Computed values

[DFT (r2SCAN)] Mn2NaAsS (I4_1md): ρ = 3.74 g/cm^3, decomposition energy ΔEd (compound minus competing phases) = 5 meV/atom, E_coh = 3.52 eV/atom
[DFT-PBE] BiRbF4 (P4/mmm): ρ = 5.62 g/cm^3, decomposition energy ΔEd (compound minus competing phases) = 9 meV/atom, E_coh = 3.88 eV/atom [experimental value: BiRbF4 (Fm-3m): density = 6.3 g/cm³]
[r2SCAN+rVV10] Ti3W2O11Cl2 (P21): ρ = 4.89 g/cm^3, decomposition energy ΔEd (compound minus competing phases) = 38 meV/atom, E_coh = 6.31 eV/atom
[r2SCAN+U] Co2BaO4 (Ama2): ρ = 4.91 g/cm^3
[DFT (r2SCAN)] MnMgAs (P4/nmm): formation enthalpy = -0.49 eV/atom
[DFT (r2SCAN)] SiB6O11 (C2): V/N = 22.5 Å^3/atom
[DFT (r2SCAN)] Be2CO3F2 (Cmm2): formation enthalpy = -2.59 eV/atom
[r2SCAN+U] CoNiLiF6 (P4_2nm): maximum atomic magnetic moment μ_max = 3.13 μB, μ_0M_s = 0.00 T, energy gain of the FM state over the most stable alternative spin configuration = -36 meV per magnetic atom
[hybrid DFT (HSE06)] macedonite (TiPbO3): calculated band gap Eg = 2.93 eV
[DFT (r2SCAN)] brucite-type MnO2H2: V/N = 8.9 Å^3/atom [experimental value: volume = 8.20 Å³/atom (300 K, diffraction)]
[DFT (r2SCAN)] AuBaP (P6_3/mmc): ρ = 7.84 g/cm^3, decomposition energy ΔEd (compound minus competing phases) = -128 meV/atom, E_coh = 3.99 eV/atom, DOS at the Fermi level = 0.07 per eV per atom
[r2SCAN+U] VMgCs2Cl6 (P-3m1): maximum atomic magnetic moment μ_max = 2.49 μB, μ_0M_s = 0.00 T, energy gain of the FM state over the most stable alternative spin configuration = -1 meV per magnetic atom
[r2SCAN+rVV10] Bi2Mg2Ca (P-3m1): formation enthalpy = -0.70 eV/atom
[DFT-PBE] RhNaS2 (R-3m): magnetization M = 0.00 Bohr magnetons per atom
[r2SCAN+U] TaMnCa2O6 (P2_1/m): minimum of the donor d character at the valence band edge and the acceptor d character at the conduction band edge = 3 %
[DFT-PBE] Pt2BiO4 (I4_1/a): magnetization M = 0.00 Bohr magnetons per atom
[r2SCAN+rVV10] TlAlAs2O6 (P312): ρ = 5.57 g/cm^3, decomposition energy ΔEd (compound minus competing phases) = 15 meV/atom, E_coh = 4.74 eV/atom
[DFT (r2SCAN)] sinoite (Si2ON2): high-frequency dielectric constant ε∞ (r2SCAN) = 3.19
[r2SCANh] Cr2CdTe4 (Fd-3m): V/N = 28.4 Å^3/atom
[HSEsol] LaAgSe2 (Amm2): V/N = 25.3 Å^3/atom
[hybrid DFT (HSE06)] CaZnC2O6 (P-4): V/N = 14.4 Å^3/atom
[DFT (r2SCAN)] inverse trirutile MoCr2O6: ρ = 5.33 g/cm^3, E_coh = 5.57 eV/atom
[DFT (r2SCAN)] low-BaSi2O5: ρ = 3.76 g/cm^3, decomposition energy ΔEd (compound minus competing phases) = -8 meV/atom, E_coh = 6.37 eV/atom [experimental value: density = 3.7 g/cm³ (orthorhombic, 298 K)]
[r2SCAN+rVV10] Ca2Rb3Br7 (I4/mmm): magnetization M = 0.00 Bohr magnetons per atom
[DFT-PBE] Ag3Cs4F12 (Im-3): formation enthalpy = -1.91 eV/atom
[r2SCAN+U] MnCuF4 (P2/c): formation enthalpy = -2.40 eV/atom
[DFT-PBE] CdMnO3 (R-3): ρ = 6.18 g/cm^3, decomposition energy ΔEd (compound minus competing phases) = 22 meV/atom, E_coh = 4.26 eV/atom
[r2SCAN+rVV10] AuCsAsSe3 (C2/m): ρ = 5.79 g/cm^3, decomposition energy ΔEd (compound minus competing phases) = 25 meV/atom, E_coh = 3.14 eV/atom
[r2SCAN+U] tetragonal Mn2Ca3O7: formation enthalpy = -2.67 eV/atom
[r2SCAN+rVV10] SnMn2S4 (Cmmm): calculated band gap Eg = 0.51 eV
[r2SCAN+U] FeAlO4H2 (Fdd2): V/N = 7.6 Å^3/atom
[r2SCAN+rVV10] CsNaPbO3 (C2/c): calculated minimum direct band gap = 1.41 eV